Compound & Symmetry & Method & Volume [Å³ per atom] & observed \\
\hline
Mo₂MgO₅ & #63 & r2SCAN+U & 12.6 & - \\
AlBi₁₂O₂₀ & #197 & r²SCAN & 15.6 & - \\
Al₂GeSe & #122 & r²SCAN & 23.6 & - \\
Zn₂Yb & #74 & r²SCAN & 19.6 & volume = 21.13 Å³/atom (diffraction) \\
Ti3ON & Imm2 & DFT-LDA & 10.7 & - \\
NiRhGa & C2/m & r²SCAN & 12.7 & - \\
pyroxene MnSrGe₂O₆ & - & HSE & 13.2 & - \\
Sr23CaHf4O32 & Cmmm & r2SCAN0 & 17.0 & - \\
BeCa₂P₂ & #36 & HSE & 21.2 & - \\
In₂₆SbN₂₇ & #216 & r2SCANh & 15.5 & - \\
Ga₂Cu₂TeS₃ & #5 & HSE & 20.9 & - \\
Ba6PtTi5O18 & P3m1 & r²SCAN & 13.4 & - \\
PdNi₂Hf₂ & #127 & r²SCAN & 15.5 & - \\
Ga₃Fe₂Mn₄ & #164 & r²SCAN & 13.6 & - \\
InSbO3 & R-3 & r2SCAN+rVV10 & 17.1 & - \\
A15 Nb3Si & Pm-3n & DFT-LDA & 15.9 & Nb3Si (Pm-3m): volume = 18.79 Å³/atom (diffraction) \\